| Compound | Symmetry | Case | Method | Remark | Result | experiment |
|---|---|---|---|---|---|---|
| hexagonal close-packed Ni | - | - | r2SCAN | - | V/N 10.5 A^3/atom | Ni (Fm-3m): volume 10.94 Å³/atom (293 K, diffraction) |
| WMo3N2 | Imm2 | +1.6% biaxial strain in the (100) plane | PET-OMat-S (machine-learned potential) | - | elastic strain energy 12.22 meV per atom; average of the two in-plane principal stresses (tension taken as positive) 9.472 GPa | - |
| InAu3O2 | No. 51 | uniaxially strained by +2.25% along [001] | PBEsol | - | V/N 18.7 A^3/atom | - |
| B2 CoAl | - | uniaxially strained by +4.5% along [111] | EAM (force field) | - | V/N 11.2 A^3/atom | - |
| Ge | No. 194 | - | PBEsol | doubtful | ⟨vF⟩ 13.03 10⁵ m/s | - |
| ε-CoSi | - | -4.5% (001) biaxial strain | HSEsol | - | theoretical E_gap 0.00 eV | - |
| ordered Hf0.5Ti0.5O2 | No. 7 | - | LDA+U | - | CBM effective mass 1.72 m₀ | - |
| inverse spinel NiCo2O4 | No. 74 | - | PBE+U | - | maximum atom-resolved spin moment 2.550 μB | - |
| KFeCr2O8 | C2/m | - | PBE | - | hole effective mass (harmonic mean over directions) 2.814 m₀; maximum atom-resolved spin moment 3.882 μB | - |
| CrO3 | No. 40 | (001) in-plane biaxial strain of -3.6%, no out-of-plane cell relaxation | PET-OMat-S+D3(BJ) (machine-learned potential) | - | elastic strain energy 8.558 meV per atom; average of the two in-plane principal stresses (tension taken as positive) -2.826 GPa | - |
| Cs4ClBr3 | Cmmm | - | PBE | - | theoretical density 4.076 g/cc; nearest-neighbor distance averaged over all atoms 3.737 Å; lattice parameter a 8.698 Å; lattice constant b 17.39 Å; c-axis length 4.346 Å; average Cs-site bond length (14 nearest neighbors) 4.015 Å | - |
| hexagonal diamond Si | No. 194 | -2.25% (0001) biaxial strain | HSE06@PBE | - | theoretical E_gap 0.97 eV | unstrained Si (4-layer polytype, P63/mmc): band gap 1.2 eV (optical transmission) |
| BAl3As4 | No. 6 | - | mBJ | - | theoretical E_gap 1.11 eV | - |
| ferroelectric orthorhombic ZrO2 | - | -0.5% (001) biaxial strain | CHGNet 0.3.0 (machine-learned potential) | - | V/N 11.7 A^3/atom | unstrained ZrO2 (Pca21): volume 11.28 Å³/atom (diffraction) |
| NaAuC2N2 | No. 148 | - | PBEsol | - | V/N 17.0 A^3/atom | - |
| AlB2-type ZrB2 | No. 191 | - | PBEsol | - | V/N 10.0 A^3/atom | volume 10.18 Å³/atom (diffraction) |